Simulation summary

At the MACE-MPA-0 (machine-learned potential) level, PdPt3Si4 (#107) shows a volume of 14.3 Å³/atom.
At the LDA level, ordered TaSnS3Te0.5Se0.5 (#156) shows a density of states within about 0.4 eV of the Fermi level of 0.363 states/eV per atom.
At the GGA-PBE level, FePt (#187) shows a density of states within about 0.2 eV of the Fermi level of 0.858 states/eV per atom, a mean Fermi velocity of 3.725 10⁵ m/s, a spin polarisation near the Fermi level of -55.38 % and a largest spin moment on one atom of 2.864 μB. As measured, FePt (P4/mmm) has an ordered moment of 2.8 μB (for Fe).
At the PET-OMat-S (machine-learned potential) level, InGaAlSb3 (#44) (biaxial ε∥ = +1%, (100) plane) shows an energy relative to the unstrained cell of 1.664 meV/atom and a mean in-plane stress, positive in tension of 0.834 GPa.
According to GGA-PBEsol, Sr2TiMnO6 (#123) (biaxial ε∥ = -1.6%, (001) plane) (remark: not the ground state) has a largest spin moment on one atom of 2.548 μB, an energy relative to the unstrained cell of 7.591 meV/atom and a mean in-plane stress, positive in tension of -6.765 GPa.
At the LDA level, InGaAlN3 (#9) shows a mean electron effective mass of 0.17 m_e.
According to r²SCAN, LaScO3 (#156) (at 4.5 GPa) has a lattice constant a of 3.672 Å, a lattice constant c of 5.746 Å, a density of 5.738 g/cm³ and a mean distance to the nearest neighbour of 2.184 Å. Experimentally, LaScO3 (perovskite, Pnma) at ambient pressure has a density of 5.786 g/cm³ (from unit-cell volume).
According to GGA-PBE, Al4P3Sb (Cm) has a calculated band gap of 0.77 eV.
At the GGA-PBE level, Ag2AuIn (#225) shows a density of states within about 0.2 eV of the Fermi level of 0.285 states/eV per atom and a mean Fermi velocity of 12.73 10⁵ m/s.
According to GGA-PBE, K2Na2H4SeS3 (#8) has a hole mass (harmonic mean over directions) of 0.967 m_e.
According to LDA, InGa3Se3S (P3m1) has a mean electron effective mass of 0.12 m_e.
At the GGA-PBE level, Lu3GaO6 (#146) shows a volume of 12.7 Å³/atom.
According to MACE-MPA-0 (machine-learned potential), ordered Ta0.5Nb0.5C (#166) (+1.5% uniaxial strain parallel to [0001]) has a volume of 11.4 Å³/atom.
At the revPBE level, B2Te5 (#87) shows a hole mass (harmonic mean over directions) of 0.348 m_e.
According to GGA-PBEsol, ordered ZnS0.625Se0.375 (#156) has a mean electron effective mass of 0.14 m_e.
According to rev-vdW-DF2, Ni2AuGe (#225) (at 3 GPa) has a density of states within about 0.2 eV of the Fermi level of 0.604 states/eV per atom and a mean Fermi velocity of 5.675 10⁵ m/s.
According to rev-vdW-DF2, ZnGeS2 (#129) (at 2 GPa) has a calculated band gap of 0.00 eV.
According to GFN1-xTB (tight binding), ordered Ge0.25Si0.75 (#42) (-1.5% uniaxial strain parallel to [001]) (remark: doubtful: the gap is so narrow that the bands may be crossed or inverted) has a calculated smallest direct gap of 0.344 eV.
At the r²SCAN level, Hf5C4N (#166) ((0001) plane strained biaxially by +3.6%, remaining dimensions unchanged) shows a mean distance to the nearest neighbour of 2.328 Å, a shortest distance from N to its first shell of neighbours of 2.390 Å and a longest distance from N to its first shell of neighbours of 2.390 Å.
According to r2SCANh, NaInClI (R3m) (at 2 GPa) has a calculated band gap of 2.88 eV.
At the GGA-PBE level, IrCu5 (#166) shows a density of states within about 0.2 eV of the Fermi level of 0.629 states/eV per atom.
According to r²SCAN, ordered K1.5Na0.5CrO4 (#164) (at 1.5 GPa) has a lattice constant a of 5.739 Å, a lattice constant c of 7.410 Å, a density of 2.925 g/cm³, a mean distance to the nearest neighbour of 1.911 Å, a shortest distance from Na to its first shell of neighbours of 2.300 Å and a longest distance from Na to its first shell of neighbours of 2.300 Å. When K1.5Na0.5CrO4 (hexagonal, P-3m1) at ambient pressure is measured, the density is 2.767 g/cm³. When K1.5Na0.5CrO4 (P-3m1) at ambient pressure is measured, a = 5.857, c = 7.521 Å (X-ray diffraction).
According to r²SCAN, In4ScSbAs5N (P3m1) has a volume of 27.2 Å³/atom.
According to rev-vdW-DF2, WNbP2Br2 (#187) (biaxial ε∥ = +1.6%, (0001) plane) has a lattice constant a of 3.321 Å, a lattice constant c of 12.41 Å, a density of 6.987 g/cm³, a mean distance to the nearest neighbour of 2.564 Å, a shortest distance from Br to its first shell of neighbours of 2.671 Å and a longest distance from Br to its first shell of neighbours of 2.671 Å.